- BiSbTe3, 2D form: DFT-PBEsol ionization potential 5.17 eV
- ordered NbAs0.5P0.5 [No. 7], under biaxial strain of -1.5% in the (001) plane: DFT-PBE energy relative to the unstrained cell 8.249 meV/atom, mean in-plane stress, positive in tension -5.029 GPa
- beta-Ga2O3, uniaxial strain ε = +1.5% along [100]: DFT-PBEsol volume 10.6 Å³/atom [experimental value: unstrained Ga2O3 (C2/m): volume = 10.44 Å³/atom (273 K, diffraction)]
- antiperovskite Fe2Ni2N [No. 123], under biaxial strain of +1.2% in the (001) plane: DFT-PBE volume 10.9 Å³/atom